Computed values

r²SCAN predicts that TiGeO4 (Cmmm, no. 65) has a calculated band gap of 1.71 eV. HSE predicts that hexagonal ErInO3 (remark: 4f levels left out) has a calculated band gap of 3.51 eV. HSE predicts that AgHg2BS4 (Pmn21, no. 31) has a calculated band gap of 1.70 eV. HSE gives Ca2Mg2As2O (C2/m) a calculated band gap of 1.99 eV. r²SCAN predicts that Cd3BeO4 (Pmn21) has a calculated band gap of 0.86 eV. an optimally tuned hybrid with spin-orbit coupling predicts that CdBeS2 (Pna21, no. 33) has a calculated band gap of 4.22 eV. HSE gives LuTiSbO6 (P312) a calculated band gap of 4.67 eV. an optimally tuned hybrid with spin-orbit coupling gives corundum-type Mg4Nb2O9 a calculated band gap of 6.26 eV. r²SCAN predicts that La6Ir3Sn (P21/m) has a calculated band gap of 0.00 eV. HSE predicts that YCu3Te3 (R-3, no. 148) has a calculated band gap of 1.31 eV. In experiments on YCu3Te3 (trigonal, P-3), the band gap is 0.72 eV (thermal gap from conductivity). HSE predicts that MgHg2Se3 (Imm2) has a calculated band gap of 0.93 eV. HSE gives marcasite LiO2 (Pnnm, no. 58) a calculated band gap of 2.25 eV. r²SCAN predicts that Sc2WO6 (P321) has a calculated band gap of 3.49 eV. HSE gives CdAl10O16 (R3m) a calculated band gap of 5.63 eV. HSE predicts that Y2Ti2O5S2 (I4/mmm, no. 139) has a calculated band gap of 1.98 eV. In experiments on Y2Ti2O5S2 (I4/mmm), the band gap is 1.9 eV (Ruddlesden-Popper type layered perovskite, tetragonal, powder, UV-vis diffuse reflectance spectroscopy). r²SCAN predicts that Rb3MnO3 (P21/c) has a calculated band gap of 1.61 eV. HSE predicts that LuAl(BO3)2 (R-3) has a calculated band gap of 7.78 eV. r2SCAN+rVV10 predicts that Ca3HgO4 (Pmmn) has a calculated band gap of 0.96 eV. HSE predicts that InGa2Te3 (C2/m, no. 12) has a calculated band gap of 1.76 eV. HSE predicts that Ba4In2Te2Se5 (Imm2, no. 44) has a calculated band gap of 2.01 eV. HSE gives CaZnO2 (Pnma, no. 62) a calculated band gap of 3.75 eV. r²SCAN gives HfTa5Nb6 (Immm, no. 71) a calculated band gap of 0.00 eV. r²SCAN gives Tb4RuTe (Pnma, no. 62) (remark: 4f levels left out) a calculated band gap of 0.00 eV. DD-RSH-CAM with spin-orbit coupling gives YAlTe3 (Ama2) a calculated band gap of 1.86 eV.